Simulation summary

* NbPt2SSe5 (P3m1): r2SCAN+D3(BJ) lattice constant a 3.616 Å, lattice constant c 17.04 Å, density 7.835 g/cm³, mean distance to the nearest neighbour 2.517 Å, shortest distance from S to its first shell of neighbours 2.414 Å, longest distance from S to its first shell of neighbours 2.414 Å
* hexagonal Mo2GaC (P-6m2): MS0 calculated band gap 0.00 eV; vs observed: Mo2GaC (MAX phase, P63/mmc): band gap 0 eV (a metal, no gap)
* orthorhombic Li2GaAlO4 (Pmn21): LDA calculated band gap 3.77 eV
* monoclinic C6H4ClNO (P21), +2% biaxial strain in the (100) plane, other dimensions held: rVV10 (remark: doubtful) electron effective mass 2.84 electron masses
* hexagonal VSi2: PET-OMat-S (machine-learned potential) volume 12.8 Å³ per atom; vs observed: volume 12.82 Å³/atom (diffraction)
* monoclinic NiPd2Sn4 (Cm), -3% biaxial strain in the (010) plane: r²SCAN volume 19.2 Å³ per atom
* rhombohedral Rh2CoPtAl4 (R-3m), +2% biaxial strain in the (0001) plane: GGA-PBEsol density of states within about 0.2 eV of the Fermi level 0.488 states/eV per atom, spin polarisation near the Fermi level 20.32 %, largest spin moment on one atom 0.671 μB, energy relative to the unstrained cell 12.11 meV/atom, mean in-plane stress, positive in tension 7.395 GPa
* rhombohedral Y5Ti3N8 (R-3m), C2/m order with 50% unlike pairs: SevenNet-0 (machine-learned potential) energy relative to the R-3m order 0.000 meV/atom
* rhombohedral LaCuF6 (R-3m): r²SCAN largest spin moment on one atom 1.160 μB
* Zn3SiS2F6 (P-3m1): LDA (remark: doubtful: it includes the strain energy of another functional's geometry) formation energy -2.17 eV per atom
* CaMnWO6 (P312): DSH largest spin moment on one atom 3.253 μB
* tetragonal ScIrFeB2 (I-4m2): r2SCAN+rVV10 density of states within about 0.2 eV of the Fermi level 0.395 states/eV per atom, spin polarisation near the Fermi level -10.45 %, largest spin moment on one atom 2.302 μB
* tetragonal W2Cu5Pt7Au2 (I-42m): optB88-vdW density of states within about 0.4 eV of the Fermi level 0.660 states/eV per atom
* rhombohedral Mn2ZnC (R-3m): mBEEF density of states within about 0.2 eV of the Fermi level 0.468 states/eV per atom, mean Fermi velocity 3.443 10⁵ m/s, spin polarisation near the Fermi level -35.04 %, largest spin moment on one atom 2.775 μB
* tetragonal Mn2Fe3Pt5 (P4/mmm), on the lattice of Mn2Fe3Ni5: MACE-MPA-0 (machine-learned potential) bulk modulus 450 GPa
* monoclinic Cu5Ge (C2/m): MACE-MPA-0 (machine-learned potential) volume 12.5 Å³ per atom
* hexagonal Y2Co6Al3B (P-6m2): r²SCAN (remark: doubtful) magnetic moment 0.32 μB per atom
* monoclinic PtAuAg10 (Cm), +1.6% uniaxial strain along [010]: PET-MAD-S 1.6 (machine-learned potential) volume 17.4 Å³ per atom
* monoclinic ordered Ga0.5Al0.5N (Cm), +0.75% biaxial strain in the (100) plane: r²SCAN volume 11.0 Å³ per atom
* tetragonal NbMoCr2N2 (P4mm), -0.5% biaxial strain in the (001) plane: r²SCAN volume 10.8 Å³ per atom
* monoclinic Ta3Ir2PdGaAlIn (Pm), +0.75% uniaxial strain along [001]: r²SCAN density of states within about 0.2 eV of the Fermi level 0.429 states/eV per atom, energy relative to the unstrained cell 0.558 meV/atom, uniaxial stress, positive in tension 1.595 GPa
* tetragonal Li2TlGaSe4 (I-42m), +1.5% shear strain between [001] and [110]: r²SCAN electron effective mass 0.16 electron masses
* RuCuP (F-43m), on the lattice of RuPtP: r²SCAN bulk modulus 140 GPa
* orthorhombic AgIn3 (Pmmn): r²SCAN density 7.934 g/cm³, mean distance to the nearest neighbour 3.060 Å, lattice constant a 3.304 Å, lattice constant b 4.116 Å, lattice constant c 13.92 Å, mean distance from the In site to its 12 nearest neighbours 3.300 Å
* tetragonal RhCo3Ag3Cu (P-4m2): PBEsol+DMFT largest lasting moment of a d shell in the paramagnet 1.699 μB, largest instantaneous moment of a d shell 1.891 μB
* tetragonal NaCu2InTiSe4 (P-42m): HSE formation energy -0.79 eV per atom
* monoclinic RbSc5Te8 (C2/m), +1% uniaxial strain along [100]: MACE-MPA-0+D3(BJ) (machine-learned potential) volume 30.4 Å³ per atom
* rhombohedral FeBr3 (R-3): mBEEF largest spin moment on one atom 3.906 μB; vs observed: ordered moment 4.9 μB (single crystal, for Fe, 4.8 K, single-crystal neutron diffraction)
* trigonal ordered CaI1.5Br0.5 (P-3m1): LDA volume 32.1 Å³ per atom
* Ti2TaCr (P4/mmm): MACE-MPA-0 (machine-learned potential) bulk modulus 152 GPa
* triclinic Ag3Te6BrCl2 (P1), at 1.5 GPa: SG4 (remark: doubtful: the average over energy may be far from the value at the Fermi level itself, and can even change the other way) density of states within about 0.4 eV of the Fermi level 0.253 states/eV per atom
* triclinic GaVSe4 (P1): GGA-PBEsol density 5.990 g/cm³, mean distance to the nearest neighbour 2.429 Å, lattice constant a 8.289 Å, lattice constant b 8.304 Å, lattice constant c 8.837 Å